When Nb2CAs MAX phase is calculated with TPSS, the theoretical band gap is 0.0 eV. Measurements on it find a band gap of 0 eV (a metal, no gap). When GaInSSe (P3m1) (+3.6% (0001) biaxial strain, out-of-plane dimension fixed) is calculated with LDA, the energy relative to the unstrained cell is 20.12 meV/atom and the mean in-plane stress, positive in tension is 3.626 GPa. We ran PBE on WTiHf2Si4 (Pmmm) (P = 12 GPa) and found that its density of states within about 0.2 eV of the Fermi level is 0.528 states/eV per atom. When gamma-AgI (+3% biaxial strain parallel to (001)) is calculated with r2SCAN, the volume is 36 Å³ per atom. In experiments on unstrained AgI (F-43m), the volume is 34.31 Å³/atom (diffraction). When Cu2InAlO4 (P-3m1) (+2% biaxial strain in the (10-10) plane) is calculated with r2SCAN+D3(BJ) (remark: without LO-TO splitting), the highest zone-center phonon frequency is 731 cm⁻¹. We ran PET-OMAD-S (machine-learned potential) on ordered GeTe0.25Se0.75 (R3m) and found that its bulk modulus is 38 GPa. In the lab, GeTe0.25Se0.75 (alloy, P63mc) shows a bulk modulus of 20 GPa (synchrotron powder XRD in a diamond anvil cell). When tetragonal CoLa2O4 (I4/mmm) (+2% biaxial strain parallel to (110)) is calculated with PBE, the strain normal to the (110) plane is -1.988 %. We ran PBEsol on cubic CdKF3 (Pm-3m) (P = 3 GPa) and found that its volume is 16 Å³ per atom. Experimentally, CdKF3 (Pnma) at ambient pressure has a volume of 16.13 Å³/atom (diffraction). When NaYF4 (R-3m) (+1% uniaxial strain along [0001]) is calculated with PET-MAD-S 1.6 (machine-learned potential), the volume is 14 Å³ per atom. We ran SevenNet-l3i5 (machine-learned potential) on NaCl-type ZrAs and found that its volume is 21 Å³ per atom. When ZrAs (P63/mmc) is measured, the volume is 20.16 Å³/atom (diffraction). When Li2FeP2S6 (P312) is calculated with r2SCAN+rVV10, the net magnetic moment is 0.4 μB per atom. We ran MACE-MPA-0 (machine-learned potential) on AuCu3-type In3Y (Pm-3m) and found that its shear modulus (Hill average) is 31.88 GPa, its Young's modulus (Hill average) is 80.05 GPa, its elastic constant C11 is 88.90 GPa, its elastic constant C12 is 37.41 GPa, its elastic constant C44 is 36.77 GPa and its Poisson's ratio (Hill average) is 0.256.